Calculated properties

According to LDA, In3Au2Co2Sb3 in P3m1 has a calculated band-gap energy of 0.00 eV.

According to DD-r2SCANH, C7H5ClO2 in P21 has a calculated band-gap energy of 4.48 eV.

According to HSE12s, Ti4PbSiC2 in P-6m2 has a calculated band-gap energy of 0.00 eV.

At the HSE12s level, Cr1 Mo2 N1 Pt1 in P4/mmm, no. 123 (remark: doubtful) shows a calculated band-gap energy of 0.00 eV.

At the DD-RSH-CAM level, C4H6N6O3 in C2/c, no. 15 (2 GPa) shows a calculated band-gap energy of 5.27 eV.

At the AK13 level, AlSF in Amm2 shows a calculated band-gap energy of 5.05 eV.

According to LDA, CGa4Cl6O in R3m has a calculated band-gap energy of 2.41 eV.

According to DD-r2SCANH+SOC, S3 Se1 W2 in R3m, no. 160 ((0001) in-plane biaxial strain of -1.2%) has a calculated band-gap energy of 1.28 eV.

According to SOGGA, zinc metasilicate in Amm2, no. 38 (cell parameters taken from ZnGeO3) has a calculated band-gap energy of 2.56 eV.

According to DD-r2SCANH, F4 O2 Rb2 Te1 in I4/m, no. 87 (-0.75% uniaxial strain parallel to [100]) has a calculated band-gap energy of 8.72 eV.

At the HISS level, Si2H2Cl4 in P21/c (at 4 GPa) shows a calculated band-gap energy of 6.06 eV.

According to LDA, cubic antiperovskite Ca3GeO ((001) in-plane biaxial strain of +3%) has a calculated band-gap energy of 0.00 eV. Measurements on Ca3GeO (Imma) find an optical gap of 0.8 eV (from a Tauc plot for a direct gap, at room temperature, by diffuse reflectance, on a pressed powder).